Ni3S2 (space group R32) | PET-OMATPES (a learned potential that was trained on r2SCAN), at its own relaxed structure and not DFT's | average volume per atom: 13.1 Å³ per atom [experiment: volume = 13.50 Å³/atom (diffraction)]
MgAgAs-type HfNiSn | AM05 | average volume per atom: 18.3 Å³ per atom [experiment: volume = 18.76 Å³/atom (diffraction)]